| Crystal | Space group | Case | Functional | Calculated lowest direct bandgap [eV] | experimental value |
|---|---|---|---|---|---|
| monoclinic germanium monophosphide | C2/m | - | HSE | 1.033 | band gap 0.9 eV |
| monoclinic caustic soda | P21/m | -1% uniaxial strain along [100] | HSE06@PBE | 4.610 | - |
| alpha-caesium lead iodide | Pm-3m | - | HSE06@PBE | 1.875 | - |
| SnHfSr2O6 | P4/mmm | at 9 GPa | revPBE | 4.591 | - |
| Li4PCl | R-3m | -3% biaxial strain in the (0001) plane | HSE06@PBE | 1.416 | - |
| In3GaCdZnO8 | R3m | - | r²SCAN | 1.817 | - |
| K2ClI | P4/mmm | - | GW (G0W0 from PBE) | 6.600 | - |
| TaBiSr2O6 | R-3 | - | r²SCAN | 2.786 | - |